Calculated properties

MACE-MPA-0 (machine-learned potential) run on Ti5ZrN6 (010) surface (C2/m), 9.2 Å slab finished: surface energy γ = 2.6 J m-2
DFT (LDA) run on gamma-molybdenum monocarbide (11-20) surface (P-6m2), 5.8 Å slab finished: electron work function = 4.7 eV; vs lab value: MoC (phase not stated): work function 3.8 eV
DFT-PBEsol run on Cu2Co (P-3m1) finished: density of states within about 0.2 eV of the Fermi energy = 0.775 states/eV per atom, Fermi velocity averaged over the Fermi surface = 3.867 10⁵ m/s, spin polarisation in the vicinity of the Fermi level = -55.15 %, largest on-site spin moment = 1.504 Bohr magnetons
DFT-PBE run on aluminum nitride (110) surface (F-43m), 4.6 Å slab finished: ionization potential (IP) = 5.2 eV; vs lab value: AlN (P63mc): ionisation energy 9.5 eV (air-exposed epitaxial film, unchanged after sputter and anneal, synchrotron ARUPS)
DFT-PBE run on Pt5PdFeMn (Amm2) finished: volumetric mass density = 16.52 g/cc, mean nearest-neighbour distance = 2.750 Å, a = 3.925 Å, unit-cell parameter b = 7.817 Å, c-axis lattice parameter = 7.816 Å, mean Pt–neighbor distance (12 nearest neighbors) = 2.767 Å
PET-OMAD-S+D3(BJ) (machine-learned potential) run on AlIn2GaAs4 (P-42m) finished: Γ-point frequency of the computational cell's topmost phonon branch = 341.6 cm-1, energy relative to the composition-weighted average of In3GaAs4 and Al3GaAs4 in their P-43m forms = 6.159 meV atom⁻¹
HSE06@PBE run on CdCl2 (R-3m), sheet, 3 layers finished: calculated band gap Eg = 4.9 eV; vs lab value: bulk CdCl2 (R-3m): band gap 6.4 eV (single crystal, near-normal-incidence reflectance)
r²SCAN+rVV10 run on Pt3TeS3Se2 (Cm), neutral Se on the S site (site 1 of 3), 27-atom supercell (remark: doubtful) finished: density of states within about 0.4 eV of the Fermi energy = 0.206 states/eV per atom
DFT-PBEsol run on Ta3Nb2VN6 (P3), neutral Nb vacancy (6-fold site), 36-atom cell finished: density of states within about 0.4 eV of the Fermi energy = 0.251 states/eV per atom
HSEsol run on CsCl-type cesium hydride (110) surface (Pm-3m), 10.9 Å slab finished: calculated minimum direct energy gap = 3.480 eV; vs lab value: CsH (Fm-3m): band gap 4.4 eV (at zero pressure)
SevenNet-l3i5 (machine-learned potential) run on Ru4Mn8SiGe3 (P-43m) finished: polycrystalline shear modulus in the Voigt-Reuss-Hill approximation = 37.60 GPa, VRH Young's modulus = 106.6 GPa, Γ-point frequency of the computational cell's topmost phonon branch = 324.2 cm-1, energy relative to the composition-weighted average of Mn2RuSi and Mn2RuGe in their F-43m forms = 4.494 meV atom⁻¹, Poisson's ratio νH in the Hill approximation = 0.417, polycrystalline longitudinal sound velocity = 5.458 km/s
DFT-r2SCAN run on naumannite (silver selenide), (001) surface, 15.4 Å slab finished: electron work function = 5.2 eV